| Formula | Space group | System | Method | Remark | Result | experiment |
|---|---|---|---|---|---|---|
| NiTi | P$\bar{3}$, trigonal | under biaxial strain of -2% in the (0001) plane | DFT (PBEsol) | - | computed band gap E$_{g}$ 0.00 eV | unstrained NiTi (austenite, Pm-3m): band gap 0 eV (metallic, no gap) |
| Ti$_{4}$PbSiN$_{2}$ | P$\bar{6}$m2, hexagonal | - | DFT (PBEsol) | - | bulk modulus K 161 GPa | - |
| double perovskite Cs$_{2}$NaYbCl$_{6}$ | - | (001) biaxial strain, ε$_{∥}$ = +2.4%, ε$_{⊥}$ = 0 | DFT (PBEsol) | 4f levels left out | computed band gap E$_{g}$ 5.23 eV | Cs2NaYbCl6 (Fm-3m): optical gap 4.12 eV (nanostructure, UV-vis absorption) |
| stannite-type Cu$_{2}$HgGeS$_{4}$ | - | under uniaxial strain of +1% in the [100] direction | PBEsol+SOC | - | strain energy 0.307 meV atom⁻¹; uniaxial tensile stress (negative in compression) 0.508 GPa | - |
| Cd$_{4}$GeSiO$_{8}$ | P2/m, monoclinic | under biaxial strain of +0.8% in the (010) plane | rev-vdW-DF2 | - | harmonic mean of the directional hole effective masses 2.392 m_e; strain energy 1.556 meV atom⁻¹; mean in-plane stress σ$_{∥}$ (positive = tensile) 2.600 GPa | - |
| In$_{6}$AlSb$_{7}$ | R3m, rhombohedral | under uniaxial strain of -0.75% in the [1$\bar{1}$00] direction | r2SCAN meta-GGA | - | computed minimum vertical band gap 0.201 eV | - |
| Li4SnSiS6 | Cm | - | r2SCAN meta-GGA | - | avg. NN distance at the Li site (4 neighbors) 2.432 angstrom | - |
| Pt2SeO | P4/mmm | - | DFT (PBEsol) | - | elastic constant C$_{44}$ -5.84 GPa | - |
| In4Ga3AlAs8 | P-4m2 | -3% uniaxial strain along [110] | HSE06 hybrid DFT | - | volume 25.3 Å^3/atom | - |
| CaPtO$_{3}$ | Cmcm, orthorhombic | - | r2SCAN meta-GGA | - | volume 11.5 Å^3/atom | volume 11.40 Å³/atom (diffraction) |
| NbRu5CoAl5 | I-4m2 | at 6 GPa | r2SCAN meta-GGA | - | ΔV/V -2.523 % | - |
| SnGe$_{11}$ | C222, orthorhombic | (010) biaxial strain, ε$_{∥}$ = -1.5%, ε$_{⊥}$ = 0 | GFN1-xTB (tight binding) | - | electronic density of states near the Fermi level (within about 0.4 eV) 0.067 states/eV per atom; strain energy 5.809 meV atom⁻¹; mean in-plane stress σ$_{∥}$ (positive = tensile) -2.559 GPa | - |
| Nb$_{5}$Al$_{2}$C$_{2}$N | R$\bar{3}$m, rhombohedral | - | r2SCAN meta-GGA | - | volume 13.7 Å^3/atom | - |
| Ni3Se4 | Fd-3m | - | optB86b-vdW | doubtful: it includes the strain energy of another functional's geometry | formation energy per atom -0.32 eV per atom | - |
| SrYF$_{5}$ | P4/mmm, tetragonal | in the SrLaF$_{5}$ lattice | DFT (PBEsol) | - | ⟨d$_{NN}$⟩ 2.456 angstrom; avg. NN distance at the Y site (8 neighbors) 2.348 angstrom | - |
| LuAlH6 | R-3m | at 2 GPa | DFT-LDA | doubtful | harmonic mean of the directional hole effective masses 0.362 m_e | - |